Computed values

We ran PET-OMat-S+D3(BJ) (machine-learned potential) on a sheet of MoWS4 in Pmma (layer count 1) and found that its cleavage energy is 0.50 J/m². We ran DFT (PBEsol) on the Cd2SeTe (11-20) surface in R3m (9.1-Å-thick slab) (remark: doubtful: it includes the strain energy of another functional's geometry) and found that its surface energy is 0.26 J/m². When GeSi2N4 in P21/m is calculated with DFT (PBEsol), the mean distance from Si to its 4 nearest neighbours is 1.744 Å. We ran DFT (PBE) on the TiZrN (0 1 0) surface in Cmmm (7.7-Å-thick slab) and found that its surface energy is 2.40 J/m². When the (11-20) surface of AgScS2 in R3m (3.8 Å film) is calculated with DFT (PBE), the surface energy is 0.34 J/m². We ran rev-vdW-DF2 on a sheet of TaZrHf2Se8 in C2/m (layer count 1) (remark: doubtful: it includes the strain energy of another functional's geometry) and found that its energy of formation is -1.14 eV per atom. When HfNI in R-3m is calculated with r2SCAN+D3(BJ), the lattice constant a is 3.679 Å and the lattice constant c is 31.48 Å. Experimentally, HfNI (R-3m) has a = 3.689, c = 31.329 Å (single crystal, single-crystal X-ray diffraction). We ran MACE-MPA-0 (machine-learned potential) on BaZnO2 in P3121 and found that its energy of formation is -2.14 eV per atom. When In2PSb in P3m1 is calculated with DFT (PBE), the volume is 31.3 Å³ per atom. We ran DFT-LDA on the ZrSiC2 (11-20) surface in R3m (6.6-Å-thick slab) (remark: doubtful: it includes the strain energy of another functional's geometry) and found that its surface energy is 1.65 J/m². We ran WC on hexagonal Laves phase Os2Sc and found that its density of states within about 0.4 eV of the Fermi level is 0.907 states/eV per atom. We ran DFT (r2SCAN) on the (010) surface of InGaAl2Sb4 in Cm (11.0 Å film) and found that its ionization potential is 4.89 eV. We ran DFT (PBEsol) on the (001) surface of GdGaO3 in C2/m (11.6 Å film) and found that its mean distance to the nearest neighbour is 1.942 Å, its distance between the film's outermost nuclei is 10.26 Å and its shortest distance between two atoms is 1.780 Å. When SnSiGe4N8 in C2/m is calculated with PET-OMAD-S (machine-learned potential), the shear modulus (Hill average) is 165.5 GPa, the Young's modulus (Hill average) is 398.2 GPa, the highest zone-centre vibration of the computed cell is 821.4 cm⁻¹ and the energy of mixing from SnGe2N4 and SiGe2N4 in the Imma structure is 32.40 meV/atom. When GaTlTe2 in I4/mcm is calculated with r2SCAN0, the calculated band gap is 1.91 eV. Measurements on it find a band gap of 1.2 eV (indirect). When the Ag (11-20) surface in R-3m (7.1-Å-thick slab) is calculated with SCC-DFTB (tight binding), the surface energy is 1.27 J/m². In experiments on Ag (Fm-3m), the mean surface energy is 1.1 J/m² (solid-vapour, at the melting point). We ran DFT (r2SCAN) on the delta-TiH2 (1 1 1) surface (5.1-Å-thick slab) and found that its work function is 4.12 eV. We ran MACE-MPA-0 (machine-learned potential) on a sheet of In2TeSe and found that its energy of formation is -0.44 eV per atom. When the VHfO4 (0 1 0) surface in Cmmm (13.2-Å-thick slab) is calculated with DFT (PBEsol), the mean distance to the nearest neighbour is 1.922 Å, the distance between the film's outermost nuclei is 12.40 Å and the shortest distance between two atoms is 1.811 Å. We ran PET-MAD-S 1.6 (machine-learned potential) on AlIn3Te4 in Cmcm and found that its volume is 33.0 Å³ per atom. We ran DFT (PBE) on a Zn substitutional on In (ZnIn) in Cu3InO2 in R-3m (substituted fraction x = 1/4) and found that its lattice constant a is 5.905 Å, its lattice constant c is 9.470 Å, its mean distance from the doped site to its 2 nearest neighbours is 2.051 Å and its change in volume per atom is -4.493 %. We ran r2SCAN+rVV10 on a sheet of SnO in Pmn21 (2-layer slab) and found that its mean distance to the nearest neighbour is 2.115 Å and its mean spacing of the layers is 5.793 Å. When a neutral vacant Cu site (VCu) in InCuAu2 in P4/mmm (32-atom supercell at +1% equibiaxial strain parallel to (001), pure elements as reservoirs) is calculated with MACE-MPA-0 (machine-learned potential), the defect formation energy is 0.06 eV. When a neutral Mn vacancy (next to 6 Se) in Mn4SSe7 in R3 (24-atom cell) is calculated with DFT (PBE), the density of states within about 0.4 eV of the Fermi level is 0.646 states/eV per atom, the spin polarisation near the Fermi level is -71.88 %, the net spin moment of the cell is 9.108 μB and the largest spin moment on one atom is 1.502 μB. When Fe substituting for W (site 1 of 2) in Zr2W2C3 in R3m (1 in 8) is calculated with DFT (r2SCAN) (remark: doubtful: it includes the strain energy of another functional's geometry), the substitution energy is 1.08 eV. We ran PBE+D3(BJ) on trigonal Se in P3221 and found that its volume is 24.2 Å³ per atom. Experiment gives it a volume of 27.26 Å³/atom (diffraction). We ran SevenNet-0 (machine-learned potential) on Ni2LaSiGe in I4mm and found that its bulk modulus is 113 GPa. We ran DFT-LDA on a sheet of GeSSe in P3m1 (4 layers) and found that its cleavage energy is 0.20 J/m². When the FeCo (1 0 0) surface in Cmmm (4.2-Å-thick slab) is calculated with DFT-LDA, the work function is 3.65 eV. When fluorite CaF2 is calculated with DFT (r2SCAN), the volume is 13.4 Å³ per atom. Experimentally, it has a volume of 13.59 Å³/atom (diffraction). We ran DFT (PBEsol) on the AlMn (1 1 0) surface in P4/mmm (3.9-Å-thick slab) and found that its net moment is 1.26 μB per atom. We ran DFT (PBE) on WNa7 in Pm-3 and found that its energy of formation is 0.84 eV per atom.